Crystal  Space group  System  Functional  Remark  Result  experiment
TaNbS₈  P422  -  PET-MAD-S 1.6 (machine-learned potential)  -  wavenumber of the lowest-lying optical phonon at the Brillouin zone centre (negative if imaginary) 80.39 cm⁻¹  -
Ag2PbGeSe4  I-4  -1% uniaxial strain along [110]  PBE  doubtful  CBM effective mass 0.45 m_0  -
TiAsCl  P3m1  -  PBE+D3(BJ)  -  mean atomic volume 20.3 Å³/atom  -
InH₂F  P4/mmm  -  PBEsol  -  mean atomic volume 15.1 Å³/atom  -
Ti₂W₃Cu  C2  P = 12 GPa  PBE  -  calculated band gap 0.00 eV  -
CaNi₄O₈  R3̄m  -  PBEsol  -  mean atomic volume 11.7 Å³/atom  -
Al2PAs  P-4m2  -  PBE  -  wavenumber of the lowest-lying optical phonon at the Brillouin zone centre (negative if imaginary) 120.8 cm⁻¹  -
tetragonal PTO  -  -  PET-OMat-S+D3(BJ) (machine-learned potential)  -  mean atomic volume 12.9 Å³/atom  volume = 12.62 Å³/atom (298 K, diffraction)